Simulation summary

Experimentally, InP (P63mc) has a band gap of 1.42 eV (nanostructure, 300 K, photoluminescence).
Q: What does PBEsol+D3 give for wurtzite indium phosphide in P63mc (+1% axial strain in the [1-100] direction)?
A: The theoretical electronic band gap is 0.69 eV.

Q: What does PET-MAD-S 1.6 (machine-learned potential) give for InNaS2 in P3m1 (remark: doubtful: the cell is unstable against strain in DFT)?
A: The elastic modulus C11 is 86.04 GPa, the elastic modulus C12 is 40.22 GPa, the elastic modulus C13 is 25.62 GPa, the elastic modulus C33 is 96.86 GPa and the elastic modulus C44 is -10.55 GPa.

Q: What does OFR2 give for Cd2CaRb2O4 in C2/m?
A: The electron effective mass m* is 0.41 m0.

Task: estimate the r2SCAN result for InAu6 in P4/mmm (constrained to the Au6Ag lattice).
Answer: N(E) within ~0.2 eV of E_F 0.305 states/eV per atom

Task: estimate the r2SCAN result for In2AlP3 in Cm.
Answer: E_f -0.09 eV atom⁻¹

Task: estimate the HSE06 result for InV3C2 in P63/mmc.
Answer: V/N 11.5 A^3/atom

Task: estimate the PBEsol result for rock-salt ZrC in Fm-3m (-2% uniaxial strain along [111]).
Answer: lowest optical phonon frequency at Γ (imaginary shown as negative) 435.7 1/cm

Task: estimate the MACE-MPA-0 (machine-learned potential) result for Nb8AsP7 in Cmm2 (+1.6% biaxial strain in the (010) plane).
Answer: energy relative to the unstrained structure 8.096 meV per atom and average in-plane normal stress (+ tensile, − compressive) 4.981 GPa

Q: What does PBEsol+SOC give for GaCu3Sc2 in R-3m?
A: The N(E) within ~0.2 eV of E_F is 0.702 states/eV per atom.

Q: What does r²SCAN+SOC give for MnK2F2Cl4 in I4/mmm?
A: The net magnetization is 0.33 μB per atom.

Q: What does GW (G0W0@PBE) give for Zn3AgKSO3 in Cm?
A: The theoretical electronic band gap is 1.60 eV.

Q: What does PET-MAD-S 1.6+D3(BJ) (machine-learned potential) give for Al2CuAgSe4 in I-42m (remark: without LO-TO splitting)?
A: The ω_max(Γ) is 391 1/cm.